Within LDA, a 2D sheet of rhombohedral MoS2 (5 monolayers) (remark: doubtful) is found to have a CBM depth below vacuum of 4.63 eV. Experiment gives MoS2 (P63/mmc) an electron affinity of 4 eV.
SnSi5 [Pm] was studied in optB88-vdW (remark: doubtful: the gap is so narrow that the bands may be inverted), where its electron effective mass equals 0.29 m_e.
Within LDA, the (0 1 0) ordered Mg0.6Zn0.4O surface [Immm] (slab thickness = 4.2 Å) is found to have a surface energy of 1.10 J/m2.
Within PBE, In2Y3N5 [R-3m] is found to have an a-axis length of 3.449 Å and a unit cell dimension c of 40.83 Å.
Within PBE+D3, neutral Se on the S site in ordered CdS0.5Se0.5 [R-3m] (28-atom cell, chemical potentials of the pure elements) (remark: doubtful: it includes the strain energy of another functional's geometry) is found to have a defect formation enthalpy ΔH_f of 0.28 eV.
the (0 0 1) PdSe2 surface [Pa-3] (slab thickness = 6.2 Å) was studied in r²SCAN, where its E_vac − E_VBM equals 5.32 eV.
Within PBE, Zn substituting for B (next to 3 As and 1 Sb) in GaB2AsSb2 [P3m1] (1 of 8 replaced) is found to have a substitutional energy of -1.95 eV.
the (0 1 0) Ga3InAs3Sb surface [Cm] (slab thickness = 10.4 Å) was studied in PBE+D3, where its E_vac − E_VBM equals 4.82 eV.
Within PBE, a (110)-cut slab of HgSr (approximately 8 Å thick, with Lu on the outermost Sr sites) is found to have an electron work function of 3.39 eV.
Within PET-OMat-S+D3(BJ) (machine-learned potential), a 2D sheet of Hf2N2ClBr [R3m] (3 monolayers) is found to have a cleavage energy of 0.31 J/m2.
Within r²SCAN, ordered Ta0.5Nb0.5C [P4/mmm] is found to have a bulk modulus K of 326 GPa.
Within PBE+D3(BJ), Ta2Mo2S7Se [P3m1] is found to have a density of states N(E) averaged over approximately E_F ± 0.4 eV of 0.335 states/eV per atom.
Within PBE, the (0 1 0) SnPb4S3Te2 surface [I4mm] (slab thickness = 6.2 Å) is found to have a calculated band-gap energy of 0.60 eV.
Within PBE, a neutral In vacancy defect in AlInNSb [P3m1] (36 atoms per supercell) is found to have a density of states N(E) averaged over approximately E_F ± 0.4 eV of 0.196 states/eV per atom.
Within GFN1-xTB (tight binding), Nb2WMoS8 [P3m1] is found to have a density of states N(E) averaged over approximately E_F ± 0.4 eV of 0.479 states/eV per atom.
Within PBEsol, ordered In0.75Ga0.25P [Pm] is found to have a bulk modulus K of 70 GPa.
Neutral Mo on the W site in MoWS3Se [P3m1] (24 atoms per supercell) was studied in HSE06@PBE, where its calculated width of the largest electronic gap close to E_F equals 1.235 eV and its calculated energy gap between occupied and unoccupied states equals 1.235 eV.
A neutral C vacancy in Si2CGe [P-4m2] (32-atom cell) was studied in PBE, where its density of states N(E) averaged over approximately E_F ± 0.4 eV equals 0.285 states/eV per atom.
A (11-20)-oriented surface of silver subfluoride (Ag2F) (slab thickness = 7.4 Å) was studied in r²SCAN, where its electron work function equals 4.23 eV.
C substituting for Ge in Ge2Si5 [Imma] (12.5% C) was studied in AM05, where its calculated width of the largest electronic gap close to E_F equals 0.437 eV and its calculated energy gap between occupied and unoccupied states equals 0.437 eV.
Within r²SCAN, HfSSe [Cm] is found to have a hole effective mass (harmonic mean over directions) of 0.594 m_e.
Within MACE-MPA-0 (machine-learned potential), the (110) surface of YVO4 [I41/amd] (7.5 Å film) is found to have a surface energy of 0.85 J/m2.
Within r²SCAN, the (1 1 0) AlAs surface (slab thickness = 14.1 Å) is found to have a CBM depth below vacuum of 4.48 eV. When AlAs (F-43m) is measured, the electron affinity is 3.5 eV (approximate value).
HfCl4 [P2/c] was studied in PBE+D3(BJ), where its V/N equals 27.3 Å³/atom. Experimentally, it has a volume of 27.35 Å³/atom (diffraction).
Within r2SCAN+D3(BJ), Ga3AsN2 [Cmc21] is found to have a calculated width of the largest electronic gap close to E_F of 1.773 eV and a calculated energy gap between occupied and unoccupied states of 1.773 eV.
Within PBE, the (0 0 1) Sn4Ni3 surface [C2/m] (slab thickness = 15.3 Å) is found to have a density of states N(E) averaged over approximately E_F ± 0.2 eV of 0.549 states/eV per atom.
Within PBE+D3(BJ), the (11-20) Al2Ga3As3Sb2 surface [R3m] (slab thickness = 8.3 Å) is found to have an E_vac − E_VBM of 4.78 eV.
molybdomenite (PbSeO3) was studied in SevenNet-0 (machine-learned potential) (remark: doubtful: it includes the strain energy of another functional's geometry), where its E_f equals -1.08 eV per atom. In experiments on PbSeO3 (P21/m), the formation enthalpy is -537.6 kJ/mol (monoclinic, 298 K).
Within PBE+D3(BJ), the (0 1 0) orthorhombic Sr2Si surface (slab thickness = 7.7 Å) is found to have a calculated band-gap energy of 0.00 eV.
The (101) surface of Hf2Ga [I4/mcm] (4.2 Å film) was studied in PET-OMat-S (machine-learned potential), where its surface energy equals 1.74 J/m2.
W2CTa [R-3m] was studied in PBE, where its density of states N(E) averaged over approximately E_F ± 0.4 eV equals 0.572 states/eV per atom.
Within PBE, Lu substituting for Zr (site 2 of 6) in Zr2TiY [P3m1] (x_Lu = 4.17%) is found to have an a-axis length of 3.262 Å, a unit cell dimension c of 31.01 Å, a mean dopant-site bond length (CN = 12) of 3.178 Å and a ΔV/V (per-atom volumes) of 0.415 %.